Computed values

With PET-OMat-S (machine-learned potential), we obtain for Ba2CdGa7 (space group P-4m2, No. 115) a bulk modulus of 43 GPa.
With r²SCAN+SOC, we obtain for NiAs-type NbS ([11-20] axis strained uniaxially by -2.25%) a volume of 15.5 Å³/atom. In experiments on unstrained NbS (P63/mmc), the volume is 15.42 Å³/atom (diffraction).